Calculated properties

We ran hybrid DFT (HSE06) on LiSb2AsO8 (space group Cmmm) and found that its calculated min. direct gap is 2.56 eV. When Na2(BH4)Cl (space group P-4m2, tetragonal) is calculated with DFT (r2SCAN), the D_calc is 1.63 g/cm3, the ΔE vs. competing phases is 10 meV/atom and the crystal binding energy relative to isolated atoms is 3.17 eV per atom. When CsLiO2 (space group Cmme) is calculated with r2SCAN+rVV10, the D_calc is 4.65 g/cm3 and the crystal binding energy relative to isolated atoms is 3.40 eV per atom. We ran DFT (r2SCAN) on configuration 187787 of 1 B and 2 Ga on Si(001) and found that its energy relative to the starting structure is -3.40 eV. When Ca2CuSi (space group Amm2) is calculated with DFT (r2SCAN), the D_calc is 2.96 g/cm3, the ΔE vs. competing phases is 61 meV/atom, the crystal binding energy relative to isolated atoms is 3.55 eV per atom and the DOS at the Fermi level is 0.47 per eV per atom. In the lab, LaNbO4 (C2/c) shows a band gap of 4.35 eV (monoclinic fergusonite, powder, UV-vis diffuse reflectance). When m-LaNbO4 is calculated with hybrid DFT (HSE06), the calculated min. direct gap is 5.43 eV. When 1T-Nb2CS2 is calculated with r2SCAN+rVV10, the exfoliation energy is 25.3 meV Å⁻². We ran DFT (r2SCAN) on PbPtS2 (space group Cmc21) and found that its calculated band gap is 1.04 eV. When Sr3H2(BH4)2F2 (space group Cc, monoclinic) is calculated with DFT (r2SCAN), the calculated min. direct gap is 4.82 eV. When MgMo2Ga4 (space group I4/mmm, tetragonal) is calculated with DFT (r2SCAN), the D_calc is 7.26 g/cm3, the crystal binding energy relative to isolated atoms is 3.57 eV per atom and the DOS at the Fermi level is 0.463 per eV per atom. We ran DFT (r2SCAN) on LaOBr (space group P4/nmm, tetragonal) and found that its enthalpy of formation is -3.29 eV per atom. We ran PET-MAD, by classical dynamics on KLa2AgS4 (space group R3m, rhombohedral) (element: Ag, temperature: 600, vacancies: 0) and found that its log10 of the Ag tracer diffusivity (or its upper bound) at 600 K in the defect-free crystal from universal MLIP molecular dynamics is -4.95 cm²/s, its log ionic conductivity log₁₀ σ_Ag at 600 K, or its upper bound, from universal-potential MD simulations of the ideal crystal is -0.55 S/cm and its Arrhenius activation energy of Ag diffusivity in the defect-free lattice from MD with a universal interatomic potential is 0.15 eV. When cubic antiperovskite Li3OCl is calculated with optB86b-vdW, the mean atomic volume is 11.5 Å³/atom. We ran DFT (r2SCAN) on CsIr2Sb2 (space group I4/mmm, tetragonal) and found that its calculated band gap is 0.00 eV. When BiCuSe2(10-10) surface (space group P63mc, hexagonal) is calculated with r2SCAN+rVV10, the surface formation energy is 0.45 J/m². When SbTe3 (space group C2, monoclinic) is calculated with r2SCAN+rVV10, the calculated min. direct gap is 0.38 eV. When GdSeCl (space group Pmmn, orthorhombic) is calculated with r2SCAN+rVV10, the mean atomic volume is 29.2 Å³/atom. When Ca2ScNbO6 (space group R3, rhombohedral) is calculated with DFT (r2SCAN), the calculated min. direct gap is 4.12 eV. We ran DFT-PBEsol on GaInAs2 strained by −1% and capped with AlInP2, cation layer first and found that its magnitude of ε_barrier is 2.48 %. When RuOsIr2 (space group R3m, rhombohedral) is calculated with DFT (r2SCAN), the enthalpy of formation is -0.02 eV per atom. Experiment gives RuSi (phase not stated) a formation enthalpy of -67 kJ/mol (298 K). We ran DFT (LDA) on B2 RuSi (compare: structure) and found that its LDA equilibrium volume is 12.11 Å³/atom and its E_f (LDA) is -0.704 eV per atom. When a hole polaron in corundum Ga2O3 strained by +3% and −1.4% is calculated with PBEsol with a tuned U, the energy lowering from the delocalized to the self-trapped state is 0.585 eV, the Ea (hopping) is 0.413 eV and the optical depth of the trap is 2.24 eV. When beta-HfNI is calculated with r2SCAN+D4, the mean atomic volume is 20.9 Å³/atom. When PdPtCu (space group C2/m, monoclinic) is calculated with DFT (r2SCAN), the net spin moment is 0.00 μB/atom.